Compound, Space group, System, Method, Remark, Result, experiment
TiMoAl6, P4/mmm, "Zr substituting for Ti, under -1.2% of biaxial strain in the (001) plane, 1 in 4", PET-OMAD-S (machine-learned potential), -, substitution energy E_sub -0.06 eV, -
CsSrBrCl2, P4mm, -, LAK, doubtful: the cell and its end members may not have kept one structure, enthalpy of mixing ΔH_mix from the Cm end members CsSrCl3 and CsSrBr3 -2.228 meV/atom, -
SrCaOsH6(110), "F-43m, no. 216", d_slab = 10.4 Å, SCAN, doubtful: it includes the strain energy of another functional's geometry, E_surf 0.82 J/m², -
Nb5C2N3, "Cm, no. 8", "Va_Nb^{0} defect (site 5 of 5), 30 atoms per supercell, pure elements as reference", r²SCAN, -, E_form 3.92 eV, -
Pd, "I4/mmm, no. 139", "Va_Pd^{0} defect, (001) biaxial strain ε = +1%, 27-atom cell, relative to the pure elements", PET-OMAD-S (machine-learned potential), -, E_form 1.49 eV, "Pd (fcc, Fm-3m): vacancy formation energy = 1.85 eV"
HgCd2S2Se(11-20), "P3m1, no. 156", d_slab = 8.4 Å, GGA-PBEsol, -, mean nearest-neighbor separation 2.495 Å; slab thickness d between the centres of the outermost atoms 6.957 Å; minimum distance between any two atoms 2.466 Å, -
C15 NaPt2, Fd-3m, "neutral Pt vacancy, 24-atom cell, Pt-rich", r²SCAN, -, E_form 1.85 eV, -
ordered In0.5Ga0.5Se, "P3m1, no. 156", "2D slab, 2 layers thick", HSE06@PBE, -, ionization energy 6.04 eV, -
ordered Ge1.5Si1.5N4, "P-6, no. 174", "H_i^{0} defect, 28 atoms per supercell, pure elements as reference", PET-OMat-S (machine-learned potential), -, E_form 0.99 eV, -
Mg4Ag3Au, "Im-3m, no. 229", -, PET-MAD-S 1.6 (machine-learned potential), -, modulus of rigidity (Hill average) 31.13 GPa; polycrystalline Young's modulus (Hill) 81.79 GPa; largest normal-mode wavenumber at the simulation cell's Brillouin-zone center 255.5 cm-1; enthalpy of mixing ΔH_mix from the Pm-3m end members MgAu and MgAg -16.99 meV/atom; ν (Hill average) 0.314; longitudinal wave velocity of the polycrystalline aggregate 3.981 km/s, -
ordered PbS0.2Se0.8(110), "I4/mmm, no. 139", d_slab = 6.1 Å, PW91, -, CBM depth below vacuum 3.07 eV, -
Ca12Bi2PSb3O3, "Fmm2, no. 42", -, GGA-PBEsol, -, me* 0.22 m0, -
CaMnSi, "P4/nmm, no. 129", "Al_Si defect, x_Al = 25%", DFT-LDA, -, density of states within about 0.4 eV of the Fermi energy 0.816 states/eV per atom; spin polarisation of the electronic states near the Fermi level -29.09 %; total spin magnetic moment of the cell 7.661 Bohr magnetons; highest spin moment of any atom 1.893 Bohr magnetons, -
TiMo3C2N2, "P-3m1, no. 164", -, DFT-LDA, -, a-axis length 2.851 Å; lattice parameter c 11.08 Å, -
MgCdZn6O8, "Cm, no. 8", -, PBE+D3(BJ), -, me* 0.17 m0, -
ordered GeS0.5Te0.5, "Cm, no. 8", "Va_Ge^{0} defect (site 1 of 2), 36 atoms per supercell, pure elements as reference", PET-MAD-S 1.6 (machine-learned potential), doubtful: it relaxed to a cell whose proportions differ from the given one's by over 8%, E_form -0.20 eV, -
ordered Sc0.5In0.5N(10-10), "R-3m, no. 166", d_slab = 5.6 Å, GGA-PBE, doubtful: it includes the strain energy of another functional's geometry, E_surf 2.48 J/m², -
Ga2S2Se, Cc, "neutral Ga interstitial, 30-atom cell", GGA-PBEsol, -, max. displacement of host atoms 1.030 Å, -
Ga6P5As, P3m1, -, GGA-PBEsol, -, calculated widest DOS gap near the Fermi level EF 1.253 eV; calculated energy gap between occupied and unoccupied states 1.253 eV, -
SnGeSi, "P3m1, no. 156", -, PET-OMat-S (machine-learned potential), -, formation enthalpy 0.12 eV per atom, -
GaAlO3, "R-3, no. 148", "Pb_Ga defect, 1/8 substitution", GGA-PBEsol, -, calculated widest DOS gap near the Fermi level EF 1.764 eV; calculated energy gap between occupied and unoccupied states 0.000 eV, "GaAlO3 (alloy, R-3c): band gap = 6.45 eV (film, XPS energy-loss onset)"
ordered Sn0.5Ge0.5O2, "I-4m2, no. 119", -, GGA-PBE, -, a-axis length 3.921 Å; lattice parameter c 9.816 Å; crystal density 5.619 g/cc; mean nearest-neighbor separation 1.946 Å; average distance from Sn to its 6 nearest neighbors 2.062 Å, -
LiBC(11-20), "P63/mmc, no. 194", d_slab = 8.2 Å, PBE0@PBE, -, calculated bandgap 2.42 eV, -
YCuAs2, "P4/nmm, no. 129", "Sn_As defect (4-fold site), 1/16 substitution", optB88-vdW, doubtful: it includes the strain energy of another functional's geometry, substitution energy E_sub 1.49 eV, -
Al6Te2SSe3, -, sheet, PBEsol+D3(BJ), doubtful, ionization energy 5.30 eV, -
CoAuIn4(11-20), "R-3m, no. 166", d_slab = 4.5 Å, MACE-MPA-0 (machine-learned potential), -, E_surf 0.69 J/m², -
H2CdO2, "P-3m1, no. 164", "2D slab, 2 layers thick", HSE06@PBE, -, calculated bandgap 3.64 eV, "H2CdO2 (P-3m1): band gap = 4.45 eV (nanostructure, 40 nm, optical absorption)"
Hf8Al3Ge, P422, -, GGA-PBEsol, -, crystal density 11.24 g/cc; mean nearest-neighbor separation 2.765 Å; a-axis length 6.686 Å; lattice parameter c 5.228 Å; average distance from Ge to its 10 nearest neighbors 2.796 Å; average distance from Al to its 10 nearest neighbors 2.810 Å, -
PbCdSeTe, R3m, "(11-20) surface, 6.4 Å film", GGA-PBE, -, ionization energy 4.90 eV, -
SiGe, Pmma, -, GLLB-SC, -, calculated bandgap 0.52 eV, "Si0.5Ge0.5 (alloy, amorphous): optical gap = 1.43 eV (film, hydrogenated a-Si,Ge:H, about 50 at.% Ge, magnetron sputtered, Tauc plot)"
PdNiSi2, "P21/m, no. 11", -, DFT-LDA, -, a-axis length 5.307 Å; unit-cell edge length b 3.374 Å; lattice parameter c 5.778 Å; crystal density 7.103 g/cc; mean nearest-neighbor separation 2.306 Å; lattice parameter β (conventional cell) 90.43 degrees, -
scheelite-type NaReO4, -, "N_O defect, x_N = 12.5%", r²SCAN, -, a-axis length 5.320 Å; lattice parameter c 11.74 Å; d_avg (doped site to nearest atom) 1.799 Å; atomic volume change ΔΩ/Ω0 0.835 %, -